DFT results

Calculations on Na2HgO2 (space group #139) (-1.5% biaxial strain in the (001) plane) with HSE06@PBE yield a calculated E_gap of 3.07 eV.
With PBE+D3, we obtain for antifluorite Li2Te (space group #225) (+2.4% uniaxial strain along [111]) (remark: doubtful) a volume per atom of 17.2 Å^3/atom. Experiment gives unstrained Li2Te (Fm-3m) a volume of 22.93 Å³/atom (diffraction).
With GGA-PBEsol, we obtain for SrZnSbF (space group #129) (on the lattice of SrZnAsF) (remark: doubtful: the gap is so narrow that the bands may be crossed or inverted) a calculated minimum direct energy gap of 0.035 eV.
With AM05, we obtain for CoGe (space group #221) a magnetization M of 0.31 Bohr magnetons per atom.
Calculations on BeHgS2 (space group P-4m2) with PET-MAD-S 1.6 (machine-learned potential) (remark: without LO-TO splitting) yield a highest Γ-point phonon frequency of 545 cm-1.
Calculations on ScAlN2 (space group P3m1) with GGA-PBEsol yield a lowest zone-center optical phonon frequency (negative if imaginary) of 209.4 cm-1.
Calculations on B1 PbSe with GGA-PBE yield a longitudinal sound velocity v_l (polycrystalline) of 3.224 km/s, a transverse wave speed c_T in a polycrystalline solid of 1.837 km/s and a θ_D from elastic constants of 195.6 K. When PbSe (Fm-3m) is measured, the longitudinal speed of sound is 3200 m/s (300 K, ultrasonic pulse-echo), the transverse speed of sound is 1750 m/s (300 K, ultrasonic pulse-echo) and the Debye temperature is 138 K (cubic, single crystal).
With GGA-PBEsol, we obtain for zinc-blende CdS (space group #216) (+2.25% biaxial strain in the (110) plane) a theoretical density of 4.752 g/cm^3, a mean distance to the closest neighbouring atom of 2.537 Å, a distance from sulfur to the closest atom in its first coordination shell of 2.537 Å, a maximum first-shell bond length around sulfur of 2.547 Å and a lattice strain Δd/d_0 of the (110) planes of -2.191 %. Experiment gives unstrained CdS (cubic, F-43m) a density of 4.82 g/cm³.
With PET-OMat-S (machine-learned potential), we obtain for Hf3ZrN4 (space group Pm-3m) a formation energy from the elements of -1.81 eV per atom.
With GGA-PBEsol, we obtain for NiWMoAl (space group F-43m) (on the lattice of TiWMoAl) an average DOS within approximately ±0.2 eV of the Fermi level of 0.886 states/eV per atom, an average electron speed at the Fermi level of 2.928 10⁵ m/s, a largest single-site spin moment (m_max) of 0.000 μ_B, a polarization-averaged intraband plasma energy of 4.078 eV and an orientationally averaged ρλ figure of merit of 10.34 10⁻¹⁶ Ω m².
With GGA-PBEsol, we obtain for GeSi3 (space group P3m1) (-0.8% biaxial strain in the (0001) plane) an E(ε) − E(0) of 1.822 meV atom⁻¹ and an avg. in-plane stress (+ = tension) of -1.763 GPa.
With LAK, we obtain for ScYGaN3 (space group #156) a hole eff. mass (directional harmonic avg.) of 0.753 m₀.
With PET-OMAD-S (machine-learned potential), we obtain for Cu2InGaTe4 (space group #82) a bulk modulus B of 50 GPa.
With LDA, we obtain for Sr (space group Im-3m) a calculated E_gap of 0.00 eV. When Sr (fcc, Fm-3m) is measured, the band gap is 0 eV (a metal, no gap).
Calculations on luzonite Ga0.75Al0.25As (space group #215) with GGA-PBEsol yield a hole eff. mass (directional harmonic avg.) of 0.114 m₀.
Calculations on TaWMo2 (space group #10) with EAM (force field) yield a Voigt–Reuss–Hill shear modulus of 115.2 GPa, a Hill Young's modulus E_H of 301.1 GPa, a Voigt-Reuss-Hill Poisson ratio ν_VRH of 0.308, a longitudinal sound velocity v_l (polycrystalline) of 5.394 km/s, a transverse wave speed c_T in a polycrystalline solid of 2.843 km/s and a θ_D from elastic constants of 373.9 K.